Calculated properties

Formula, Space group, System, Method, Remark, Result, experiment
InCrBF6, P1, "O substituting for F (site 4 of 6), 16.7% O-doped", optB86b-vdW, -, total spin magnetic moment of the cell 3 Bohr magnetons; largest on-site spin moment 2.986 Bohr magnetons, -
Pd3Hg4, Immm, -, PBEsol, -, mean density of states in a window of roughly ±0.4 eV centred on E_F 0.331 states/eV per atom, -
Ca2Ir2Ga, Immm, -, TM, -, computed E_gap 0.00 eV, -
Sr2AlGeAs, P21/m, -, HSE06, -, computed E_gap 0.61 eV, -
Mg4Cu2Zn (0001) surface, R-3m, 14.1 Å thick film, r2SCAN, -, γ_surf 0.89 J/m^2, -
Mg4ZnSe5 (11-20) surface, R3m, 6.2 Å thick film, HSE06, -, computed min. direct gap 3.460 eV, -
In5Ga3As8, Pm, "neutral Ga vacancy (site 1 of 3), 32-atom cell", r2SCAN, -, average outward breathing displacement of the defect's nearest neighbours -0.166 Å; max. displacement of host atoms 0.300 Å, -
Ba3Fe2O5Te, P4/mmm, "neutral vacant Fe site, 33-atom supercell", PBEsol, not the ground state, mean density of states in a window of roughly ±0.4 eV centred on E_F 0.423 states/eV per atom; spin polarization near the Fermi level -11.91 %; total spin magnetic moment of the cell 20.22 Bohr magnetons; largest on-site spin moment 3.236 Bohr magnetons, -
CaNiCuSi2, I-4m2, "neutral vacant Ca site, 25-atom supercell", HSE06, -, mean density of states in a window of roughly ±0.4 eV centred on E_F 0.387 states/eV per atom, -
In7GaAsSb7, Cm, "neutral vacant Sb site (site 6 of 7), pure-element reservoirs, 48-atom supercell", HSE06, doubtful: it includes the strain energy of another functional's geometry, ΔE_f 3.21 eV, -
β-HgB4O7, -, "neutral vacant Hg site, 48-atom supercell", LDA, -, total spin magnetic moment of the cell 2 Bohr magnetons; largest on-site spin moment 0.311 Bohr magnetons, -
V3Cr5, Im-3m, "Co substituting for Cr (next to 8 Cr), 1 in 20", PBEsol, -, substitution energy 0.36 eV, -
SrAu2AgAl2, -, "(11-20) thin film, roughly 9 angstroms thick", PBEsol, -, workfunction 4.06 eV, -
IrCo2Ga, F-43m, "Zn substituting for Co (next to 4 Co and 4 Ir), substituted fraction x = 1/16", optPBE-vdW, doubtful: it includes the strain energy of another functional's geometry, substitution energy -0.41 eV, -
TbRh2Ge2 (100) surface, I4/mmm, 8.2 Å thick film, PBEsol+SOC, -, γ_surf 1.75 J/m^2, -
Y3Ir2RhZn3, P-62m, -, HSE06, -, mean density of states in a window of roughly ±0.4 eV centred on E_F 0.386 states/eV per atom, -
YTiNbIr2, I-4m2, "(100) surface, 6.5 Å film", r2SCAN+SOC, -, mean density of states in a window of roughly ±0.2 eV centred on E_F 0.953 states/eV per atom, -
HfTiN2, C2/m, "(100) surface, 13.9 Å film", optB86b-vdW, doubtful: it includes the strain energy of another functional's geometry, γ_surf 3.03 J/m^2, -
monoclinic As2Te3, -, "Mo substituting for As (6-fold site), 12.5% Mo-doped", PBEsol+DMFT, -, max. long-lived d moment (PM state) 2.612 Bohr magnetons; largest equal-time local magnetic moment of any d shell 2.930 Bohr magnetons, -
Na3Ba3AsSb2 (10-10) surface, P-62m, 7.2 Å thick film, BEEF-vdW, -, IP 3.17 eV, -
TaMo3Se6Te2, Cm, "neutral Te-on-Mo antisite defect (site 1 of 3), 24-atom supercell", HSE06, "doubtful: the average over energy may be far from the value at the Fermi level itself, and can even change the other way", mean density of states in a window of roughly ±0.4 eV centred on E_F 0.123 states/eV per atom, -
Ge5Si, P31m, "Ga substituting for Si, substituted fraction x = 1/6", MACE-MPA-0 (machine-learned potential), -, substitution energy 0.03 eV, -
rock-salt InAs (110) surface, Fm-3m, 12.0 Å thick film, rMGGAC, -, computed E_gap 0.00 eV, "bulk InAs (F-43m): band gap 0.41 eV (12 K, photoluminescence)"
Sn5As4P (100) surface, I4/mmm, 6.0 Å thick film, PBEsol, -, computed E_gap 0.00 eV, -
Y3PSbAs, C2/m, -, r2SCAN, -, formation energy from the elements -1.67 eV atom⁻¹, -
Mg2NbIr (110) surface, F-43m, 18.0 Å thick film, PBEsol, -, workfunction 3.90 eV, -
Sc4Hf3TiIr6, Cm, -, PET-MAD-S 1.6 (machine-learned potential), -, isotropic aggregate V_S 2.240 km/s; Debye characteristic temperature from elastic data 281.6 K, -
Rb4Cl3Br, I4/mmm, -, r2SCAN, -, unit-cell edge length a 6.703 Å; c-axis length 13.38 Å, -
Nb3W3Mo, Cm, "Bi substituting for W (site 1 of 3), substituted fraction x = 1/12", PBEsol, -, mean density of states in a window of roughly ±0.4 eV centred on E_F 0.670 states/eV per atom, -
12H-CdI2, P-3m1, -, HSE06+D3, -, computed min. direct gap 3.452 eV, "CdI2 (P63mc): smallest direct gap 3.8 eV (at an unstated temperature, by optical reflectivity, on a single crystal)"
HfWO4 (100) surface, Cmmm, 10.2 Å thick film, r2SCAN, -, mean density of states in a window of roughly ±0.2 eV centred on E_F 0.466 states/eV per atom, -
Sc3CoIn (10-10) surface, P63/mmc, 17.7 Å thick film, PBEsol, -, workfunction 3.42 eV, -